Simulation summary

Formula & Symmetry & Case & measured & Functional & Result \\
\hline
Hf3ZrO8 & P1 & - & - & r2SCAN & density 9.33 g/cm^3; energy above the convex hull of competing phases 20 meV atom⁻¹; cohesive energy E$_c$ 7.73 eV/atom \\
YCuSn & F-43m & - & - & PBE & mean atomic volume 22.7 Å3/atom \\
La$_2$ThN$_3$Cl & R3m & - & - & r²SCANh & calculated energy band gap 2.67 eV \\
FeNiAl$_2$ & Fm-3m & - & AlFe0.5Ni0.5 (alloy, Pm-3m): formation enthalpy = -89 kJ/mol, or -0.4612 eV/atom (high-temperature direct synthesis calorimetry) & r2SCAN & E$_f$ -0.45 eV/atom \\
NaBH4 & R3 & - & - & r2SCAN & mean atomic volume 10.5 Å3/atom \\
(C$_2$H$_{10}$N$_2$)(Br$_2$)Br$_2$ & C2/c & - & - & HSE06+D3 & magnetization M 0.00 μ_B/atom \\
CsK$_2$Ag$_3$Bi$_2$ & R-3m & - & - & PBE & calculated direct gap E$_g$^dir 1.18 eV \\
YZr$_5$C$_2$N & P3m1 & - & - & r2SCAN & density 6.07 g/cm^3; cohesive energy E$_c$ 6.72 eV/atom; total density of states (TDOS) at E$_F$ 0.55 per eV per atom \\
Na$_2$TiO$_3$ & Cmc2$_1$ & - & - & r²SCANh & mean atomic volume 14.3 Å3/atom \\
GeIBr$_2$ & C2/m & - & - & r²SCAN+rVV10 & E$_f$ -0.51 eV/atom \\
K$_2$CrF$_4$ & I4/mmm & - & - & HSE06 & redshift of the HSE06 gap E$_g$ upon FM alignment of the moments 0.97 eV; HSE06 energy gap of the FM spin configuration 2.82 eV \\
CeCrOsO$_6$ & P312 & - & - & r²SCAN+U & calculated direct gap E$_g$^dir 0.76 eV \\
BPS$_3$ & P2$_1$3 & - & - & r2SCAN & electronic dielectric permittivity ε$_{el}$ (r2SCAN meta-GGA) 4.63 \\
Sr$_2$MnPdSi & Cmcm & - & - & PBE & mean atomic volume 25.0 Å3/atom \\
CsLaRhH$_5$ & P4/nmm & - & - & mBJ & calculated mBJ band gap indirectness (E$_{dir}$ − E$_g$) 0.00 eV \\
K$_3$PdP$_2$I & P2$_1$/m & - & - & DD-r²SCANH with spin-orbit coupling & lowest direct band-to-band transition energy minus band gap in DD-r2SCANH 0.05 eV \\
NaCu2P & Cmcm & - & - & PBEsol & magnetization M 0.00 μ_B/atom \\
AgLaO$_2$ & R-3m & - & - & PBEsol & magnetization M 0.00 μ_B/atom \\
As$_4$OS$_3$·H$_2$O & P1 & - & - & r²SCAN+D4 & calculated energy band gap 2.09 eV \\
α-CdP$_2$ & - & - & density = 4.19 g/cm³ (α, single crystal, directly measured density) & r2SCAN & density 4.13 g/cm^3; energy above the convex hull of competing phases -45 meV atom⁻¹; cohesive energy E$_c$ 2.82 eV/atom \\
Hg$_2$As$_3$I & C2/c & - & - & r²SCAN+D4 & magnetization M 0.00 μ_B/atom \\
Cs$_3$FeO$_3$ & C2/m & - & - & r²SCAN+rVV10 & maximum on-site magnetic moment 3.52 Bohr magnetons; J$_s$ 0.00 T; energy gain of the FM state over the most stable alternative spin configuration -79 meV per magnetic atom \\
LiAlSi$_2$O$_6$ & C222 & - & LiAlSi2O6 (spodumene, C2/c): density = 3.188 g/cm³ & r²SCAN+D4 & density 2.39 g/cm^3; energy above the convex hull of competing phases 20 meV atom⁻¹ \\
Zr$_2$MoAl$_3$ & P6$_3$/mmc & - & - & r2SCAN & mean atomic volume 17.9 Å3/atom \\
SrCa$_2$SnS$_4$ & P2/m & - & - & PBEsol & mean atomic volume 24.0 Å3/atom \\
Be2BC & R-3m & - & - & r²SCAN+rVV10 & magnetization M 0.00 μ_B/atom \\
Th$_2$Co$_{15}$Cu$_2$ & R-3m & transition: Curie & - & r²SCAN disordered spins, mean field & mean-field Curie temperature from disordered local moments 1762 K \\
SnSb$_2$Te$_4$ & R-3m & - & density = 6.493 g/cm³ (trigonal, calculated from lattice parameters) & r²SCAN+rVV10 & density 6.37 g/cm^3; energy above the convex hull of competing phases 0 meV atom⁻¹; cohesive energy E$_c$ 2.90 eV/atom \\
Rh$_3$CdPb$_2$ & P6/mmm & - & - & r2SCAN & density 11.28 g/cm^3; cohesive energy E$_c$ 3.96 eV/atom; total density of states (TDOS) at E$_F$ 0.66 per eV per atom \\
La$_2$Fe$_2$S$_5$ & P2$_1$ & - & - & PBE & maximum on-site magnetic moment 3.09 Bohr magnetons; J$_s$ 0.00 T; energy gain of the FM state over the most stable alternative spin configuration -35 meV per magnetic atom \\
Ba(IO3)2 & C2/c & - & density = 5.23 g/cm³ (293 K) & PBE & density 4.55 g/cm^3; cohesive energy E$_c$ 3.63 eV/atom \\
PdSnS & P2$_1$3 & - & - & PBE & E$_f$ -0.48 eV/atom \\